Computed values

formula  symmetry  system  functional  result  lab value
molybdenum oxide (MoO3)  -  freestanding sheet, strained -1.6% along both in-plane axes  TPSS  E_vac − E_VBM 8.45 eV  -
orthorhombic ThAl intermetallic  Cmcm  -  GGA-PBEsol  ΔEf -0.28 eV atom⁻¹  -
Na2NiO2  I4/mmm  -  GGA-PBE  direction-averaged hole mass mh (harmonic mean) 2.844 m0; G_VRH 8.01 GPa; VRH Young's modulus 22.15 GPa; highest spin moment of any atom 1.279 Bohr magnetons; Poisson's ratio (Voigt–Reuss–Hill average) 0.382; vL (polycrystal) 4.260 km/s  -
monoclinic Ni4SiGe3  Pm  pressure: 3 GPa  GGA-PBEsol  DOS within ~0.2 eV of EF 0.286 states/eV per atom  -
aluminum nitride (AlN)  -  [0001] axis strained uniaxially by +1.6%  GGA-PBE  cell volume per atom 10.8 Å3/atom  unstrained AlN (P63mc): volume = 10.43 Å³/atom (diffraction)
Ru  -  -  LDA+SOC  average Fermi velocity 6.847 10⁵ m/s  -
CoAl  R-3m  no spin  DFT-LDA  DOS within ~0.4 eV of EF 1.115 states/eV per atom  -
cubic perovskite CdZrO3  -  -  MACE-MPA-0 (machine-learned potential)  G_VRH 45.05 GPa; VRH Young's modulus 123.4 GPa; C11 288.2 GPa; C12 93.45 GPa; C44 25.31 GPa; Poisson's ratio (Voigt–Reuss–Hill average) 0.370  -
rhombohedral scandium aluminum oxide (ScAlO3)  R32  under biaxial strain of +1.5% in the (10-10) plane, other dimensions fixed  DFT-LDA  ΔE vs. the undeformed cell 6.701 meV per atom; avg. in-plane stress (+ = tension) 7.087 GPa  -
trigonal NiZnGa2 intermetallic  P-3m1  pressure: 4 GPa  GGA-PBEsol  cell volume per atom 14.8 Å3/atom  -
orthorhombic barium lead zirconium oxide (BaPbZr2O6)  Pmm2  biaxially strained by -3% in the (001) plane  MACE-MPA-0 (machine-learned potential)  cell volume per atom 15.1 Å3/atom  -
Zr2N2O  I4/mmm  -  GGA-PBE  Debye temperature ΘD from the average sound velocity 391.5 K  -